Calculated properties

Experimentally, InSe (R3m) has a = 4, c = 24.946 Å (γ-3R, single crystal). According to r2SCAN+D4, γ-InSe has an a of 4.029 Å and a c-axis length of 25.462 Å.
At the PBE+U level, Cr2O8Sr3 [R-3m] shows an electronic dielectric constant of 4.94.
According to HSEsol, 1T-PtS2 [P-3m1] has a computed minimum direct band gap of 1.99 eV.
According to vdW-DF3-opt2, KEuSiS4 [P21] has a magnetic moment per atom of 0.86 μ_B/atom.
At the AM05 level, In3Yb [Pm-3m] shows a longitudinal acoustic velocity (v_L) of 3.28 km s⁻¹, a speed of sound (shear) of 1.95 km s⁻¹ and a Debye temperature of 223 K.
At the DFT (LDA) level, BeAlSiO4(OH) [P21/c] shows a G_iso of 96.7 GPa, an isotropic modulus of elasticity E of 240 GPa, an effective isotropic Poisson ratio of 0.243, an elastic constant C11 of 289 GPa, an elastic constant C12 of 90.1 GPa and an elastic constant C13 of 106 GPa.
When Fe2MgO4 (spinel, Fd-3m) is measured, the ordered moment is 2.48 μB (for Fe, Fe3+ on octahedral B site, 14 mol% Mg on A sites, neutron diffraction). At the vdW-DF3-opt2 level, inverse spinel Fe2MgO4 [Imma] shows a spin magnetic moment μ_S on the iron atom of 3.34 μB.
At the r2SCAN0 level, CCr2Ga [P6_3/mmc] (remark: in its own antiferromagnetic order) shows a magnetic moment per atom of 0.00 μ_B/atom.
In the lab, O4TbV (I41/amd) shows a volume of 13.58 Å³/atom (diffraction). At the DFT-PBE level, zircon O4TbV shows an average volume per atom of 13.8 Å^3/atom.
At the DFT-r2SCAN level, Ba3MgNb2O9 [P-3m1] (on the r2SCAN+rVV10 structure) (remark: of the electrons alone, at long wavelengths) shows an optical refractive index of 2.12 and a birefringence of 0.0323.
According to PBE0, NaCl-type SeYb has a computed minimum direct band gap of 2.21 eV.
Measurements on NiS (P63/mmc) find a formation enthalpy of -92.8 kJ/mol (NiAs type, 298 K). According to vdW-DF-cx, NiAs-type NiS has a ΔH_f of -0.37 eV atom⁻¹.
Experimentally, Ba2GaTe5Y (Cmc21) has a band gap of 1.08 eV (powder, diffuse reflectance). At the G₀W₀@r2SCAN level, Ba2GaTe5Y [Cmc2_1] (structure relaxed with r2SCAN+rVV10) shows a computed minimum direct band gap of 1.48 eV.
As measured, C (Fd-3m) has a band gap of 5.5 eV (diamond, 298 K). At the r2SCAN with independent particles and G0W0's gap, where absorption reaches 1 per μm level, cubic diamond (C) (r2SCAN-optimized structure) (remark: by direct transitions alone, 1.84 eV above the indirect gap) shows a computed optical gap of 7.60 eV.
In the lab, F3Sb (Ama2) shows a formation enthalpy of -915.5 kJ/mol (orthorhombic, 298 K). At the RPBE level, F3Sb [Ama2] shows a ΔH_f of -2.27 eV atom⁻¹.
Experiment gives Ga4S7Sn (Pc) a band gap of 3.1 eV (monoclinic). According to HSE06 with spin-orbit coupling, Ga4S7Sn [Pc] (r2SCAN-optimized structure) has a computed minimum direct band gap of 3.45 eV.
According to RPBE, eulytine (Bi4O12Si3) has an elastic constant C33 of 96.2 GPa, an elastic constant C44 of 43.0 GPa and an elastic constant C66 of 43.0 GPa.
At the DFT (LDA) level, delafossite CuGaO2 [R-3m] (remark: the highest of several in any direction) shows a LO(Γ) frequency of 763 1/cm.
In experiments on SrCl2 (Fm-3m), the zone-centre LO phonon is 228 cm⁻¹ (fluorite, F1u mode, infrared). According to r2SCAN+D3, fluorite-type SrCl2 [Fm-3m] has a highest Γ phonon frequency (with NAC) of 232 1/cm and a LO(Γ) frequency of 232 1/cm.
According to revPBE, clinopyroxene CaFeO6Si2 has a spin magnetic moment μ_S on the iron atom of 3.42 μB.
In experiments on P2SnZn (I-42d), the band gap is 1.66 eV (chalcopyrite, at Γ). At the HSEsol level, chalcopyrite P2SnZn [I-42d] shows a computed minimum direct band gap of 1.74 eV.
In experiments on IK (Fm-3m), a = 7.066 Å (starting material, X-ray diffraction). At the B3LYP level, rock-salt IK shows an a of 7.258 Å.
Experiment gives AsCr (Pnma) an ordered moment of 1.7 μB (MnP type, for Cr). At the r2SCAN+D3 level, MnP-type AsCr shows a spin magnetic moment μ_S on the chromium atom of 2.79 μB and a spin magnetic moment μ_S on the arsenic atom of 0.00 μB.
When Cu2GeS3 (Cc) is measured, a = 6.44, b = 11.32, c = 6.43 Å (on the paper's own axes). At the HSEsol level, monoclinic Cu2GeS3 shows an a of 6.385 Å, a lattice parameter b of 11.179 Å, a c-axis length of 6.378 Å and a crystallographic angle β of 108.71 degrees.